DFT results

MoTaSe₂Te₂ (P6̄m2, No. 187) (+2.4% [11̄00] uniaxial strain) was studied in rev-vdW-DF2, where its mean strain normal to the load axis equals -0.636 %.
IrFe₂NiO₆ (P1̄, No. 2) was studied in PBE+U, where its lattice parameter along the a axis equals 5.192 Å, its b lattice parameter equals 5.216 Å and its c equals 7.710 Å.
Within r2SCAN meta-GGA, fluorite-type SnO₂ (Fm3̄m, No. 225) is found to have a shear modulus (VRH average) of 68.28 GPa, a Young's modulus E in the Hill approximation of 186.2 GPa, a C11 of 553.4 GPa, a C12 of 63.74 GPa and a C44 of 17.64 GPa. Experiment gives SnO2 (P42/mnm) a shear modulus of 101.8 GPa (single crystal, average of measured elastic constants) and a Young's modulus of 263 GPa (298 K).
Within r2SCAN meta-GGA, ZrHfN (Pmn2₁, No. 31) is found to have a calculated electronic band gap of 0.00 eV.